At the PBEsol level, ordered Ge0.5Si0.5O2 (space group Cmmm) shows an isotropic shear modulus μ (Hill approximation) of 166.6 GPa, a Hill Young's modulus E_H of 414.3 GPa, a Poisson's ratio (Voigt–Reuss–Hill average) of 0.244, a v_L (polycrystal) of 9.687 km/s, an aggregate shear-wave velocity V_S of 5.638 km/s and a Debye temperature from elastic constants of 905.4 K.

According to rSCAN, NaNbO3 (space group Amm2) has a theoretical VBM–CBM gap of 2.6 eV. In experiments on NaNbO3 (Pbcm), the band gap is 3.78 eV (295 K, spectroscopic ellipsometry).

According to LDA, LiAgF2 (space group R-3m) has a mean atomic volume of 10 Å³/atom.

At the MACE-MPA-0 (machine-learned potential) level, γ-Si3N4 (space group Fd-3m) shows a total-energy difference E − E_P31c of 145.9 meV atom⁻¹.

At the Stillinger-Weber (force field) level, Zn5SSe2Te2 (space group R3m) (remark: without LO-TO splitting) shows a highest phonon wavenumber at q = 0 (without LO–TO splitting) of 417 cm^-1.

According to PBE+D3(BJ), ZrPtSe4 (space group P-3m1) has a formation enthalpy of -0.9 eV per atom.

According to r2SCAN, Au2P3 (space group C2/m) (+1.5% axial strain in the [001] direction) has a strain energy per atom of 0.905 meV atom⁻¹ and a uniaxial stress σ (positive in tension) of 1.034 GPa.

According to PBEsol, ZnSiO3 (space group Cm) (ε_biax = +2% in the (001) plane) has an electron effective mass of 0.30 m0.

According to r2SCAN, InBr (space group Cmcm) has a lattice parameter a of 4.577 Å, a lattice parameter b of 12.42 Å, a c of 4.580 Å, a density of 4.967 g/cm3, a mean nearest-neighbour distance of 2.990 Å and a min. Br–1NN distance of 2.990 Å. In experiments on it, a = 4.46, b = 12.39, c = 4.73 Å (diffraction, on the paper's own axes) and the density is 4.96 g/cm³ (orthorhombic, 298 K).

According to PBE, SrSnO3 (space group P4/mbm) (-2.25% biaxial strain in the (001) plane) has an electron effective mass of 0.28 m0.

At the rigid-ion Morse (force field) level, tetragonal BaTiO3 (ε_biax = -0.75% in the (001) plane) (remark: doubtful) shows a strain energy per atom of 0.997 meV atom⁻¹ and an average in-plane stress (tensile positive) of -1.663 GPa.

At the PBEsol level, orthorhombic NiSi (space group Pnma) (ε_biax = -0.8% in the (010) plane) (remark: doubtful) shows a strain energy per atom of 0.831 meV atom⁻¹.

According to PBEsol, cubic ReO3 (space group Pm-3m) (+2% [001] uniaxial strain, lateral dimensions fixed) has a min. optical phonon freq. at Γ (imag. as negative) of 318.4 cm^-1.

According to PET-MAD-S 1.6 (machine-learned potential), TiTa2N3 (space group I4/mmm) has a min. optical phonon freq. at Γ (imag. as negative) of 78.04 cm^-1.

According to CHGNet 0.3.0 (machine-learned potential), t-ZrO2 (+1% axial strain in the [001] direction) has a strain energy per atom of 0.443 meV atom⁻¹ and a uniaxial stress σ (positive in tension) of 1.557 GPa.

At the PBE0@PBE level, AgBiO2 (space group P4mm) (remark: doubtful: the step to a band edge, which was taken from another method's bands, may not hold here) shows a theoretical VBM–CBM gap of 1.8 eV.

At the PBE level, Ca2Zn3Si (space group R-3m) (on the lattice of Ca2Hg3Si) shows a mean nearest-neighbour distance of 3.121 Å and a mean bond length between the Zn site and its 6 nearest neighbours of 2.957 Å.

At the PBEsol+D3(BJ) level, purple plague (AuAl2) (space group Fm-3m) shows a mean atomic volume of 18 Å³/atom. When it is measured, the volume is 18.00 Å³/atom (diffraction).

According to LDA, CdCuAl4O8 (space group F-43m) has a maximum atom-resolved spin moment of 0.580 μB.

According to SevenNet-0 (machine-learned potential), NbFe6Ge6 (space group P6/mmm) has a mean atomic volume of 14 Å³/atom. Experiment gives NbFe6Ge6 (P6/mmm) a volume of 13.40 Å³/atom (diffraction).

At the r2SCAN+rVV10 level, cubic GeTe shows a mean atomic volume of 26 Å³/atom. In the lab, it shows a volume of 27.16 Å³/atom (diffraction).

According to PBEsol, Ga2In2AsSb3 (space group Pm) (-3% biaxial strain in the (100) plane) has a mean atomic volume of 29 Å³/atom.

At the SevenNet-l3i5+D3(BJ) (machine-learned potential) level, Ga2AlN3 (space group P3m1) (ε_biax = -0.75% in the (0001) plane) shows a strain energy per atom of 1.644 meV atom⁻¹ and an average in-plane stress (tensile positive) of -3.226 GPa.

According to MACE-MPA-0 (machine-learned potential), YSc2In3N6 (space group Cm) has a mean atomic volume of 13 Å³/atom.